Pd2Co3 (I4/mmm) / EAM (force field) / second-order elastic constant C44 94.49 GPa
HfSi3O8 (Pmm2) / GGA-PBE / enthalpy of formation -2.62 eV per atom
W2Mo2GeSi7 (P4mm) / GGA-PBEsol (remark: doubtful: it includes the strain energy of another functional's geometry) / enthalpy of formation -0.47 eV per atom
In2Ga5As7 (P1), under biaxial strain of +1.2% in the (100) plane / r²SCAN / longest As bond length in the first coordination shell 2.643 angstrom / strain component in the direction normal to (100) -0.714 %
LiCaCrF6 (P-31c), +4.5% shear strain between [1-100] and [0001] / PBEsol+U / magnetization M 0.33 Bohr magnetons per atom
Zn2SSe (P3m1), under biaxial strain of -0.75% in the (0001) plane / RPBE / strain energy 1.032 meV/atom / direction-averaged in-plane stress σip (positive for tension) -0.928 GPa
In2Ga2AlSb5 (R3m), under biaxial strain of +0.75% in the (0001) plane / r²SCAN / strain energy 1.172 meV/atom / direction-averaged in-plane stress σip (positive for tension) 0.778 GPa
Fe2CoNiB4 (Pm), +1% biaxial strain in the (010) plane / GGA-PBEsol / magnetization M 0.15 Bohr magnetons per atom
In3P2As (I-4m2) / MACE-MPA-0 (machine-learned potential) / arithmetic mean of the Voigt and Reuss shear moduli 26.14 GPa / aggregate Young's modulus Y (VRH) 69.01 GPa / second-order elastic constant C11 105.0 GPa / second-order elastic constant C12 33.55 GPa / second-order elastic constant C13 52.77 GPa / second-order elastic constant C33 86.84 GPa
boron nitride, 2D slab, in-plane strain: -1%, biaxial / GGA-PBE / strain energy 6.278 meV/atom / mean in-plane stress (σxx + σyy)/2 (negative in compression) -3.719 N/m
Na3Bi2 (C2/c), uniaxial strain ε = -1.2% along [100] / SevenNet-l3i5 (machine-learned potential) / atomic volume 31.6 Å^3/atom
IF3 (Cmc21) / HSE06@PBE / calculated lowest direct bandgap 3.327 eV
rhombohedral barium metatitanate, under biaxial strain of +1.6% in the (10-10) plane / rigid-ion Morse (force field) (remark: doubtful; without LO-TO splitting) / top zone-centre optical mode 640 1/cm [observed: unstrained BaTiO3 (R3m): highest zone-centre phonon = 522 cm⁻¹ (single crystal, Raman scattering)]
CdZnHg2Te4 (P-42m), uniaxial strain ε = +1% along [001] / Stillinger-Weber (force field) / strain energy 0.367 meV/atom / longitudinal stress in uniaxial tension (+) or compression (−) 0.365 GPa
Ca2TiGeN4 (I-4) / PET-OMAD-S+D3(BJ) (machine-learned potential) (remark: doubtful: the cell's symmetry or starting geometry may have kept it from a lower structure) / atomic volume 13.1 Å^3/atom
GePb3C3Sn (R3m) / GGA-PBEsol / enthalpy of formation 1.11 eV per atom
zinc-blende GaSb (F-43m) / DFT-LDA / atomic volume 27.8 Å^3/atom
Pb2TiSnO6 (Fm-3m) / PBE0 / calculated lowest direct bandgap 4.878 eV
Fe7Co4Ni3 (P4mm), applied [110]–[001] shear of +2.25% / GGA-PBEsol / calculated bandgap 0.00 eV
barium monogermanide (Cmcm), uniaxial strain ε = +2% along [001] / r²SCAN (remark: doubtful: it includes the strain energy of another functional's geometry) / strain energy -1.937 meV/atom
PdNiGe (P3m1), under biaxial strain of -0.8% in the (0001) plane / AM05 / density of states within about 0.2 eV of the Fermi energy 0.475 states/eV per atom
Ti2V4TaNbSi8 (Amm2), uniaxial strain ε = -0.8% along [100] / GGA-PBEsol / density of states within about 0.4 eV of the Fermi energy 0.618 states/eV per atom / strain energy 0.483 meV/atom / longitudinal stress in uniaxial tension (+) or compression (−) -1.108 GPa
TaReB (Fmmm) / GGA-PBEsol / calculated bandgap 0.00 eV
Ag2PbSnS4 (C2/m), uniaxial strain ε = +0.8% along [100] / GGA-PBEsol / longest Ag bond length in the first coordination shell 2.721 angstrom / average strain perpendicular to the loading direction -0.280 %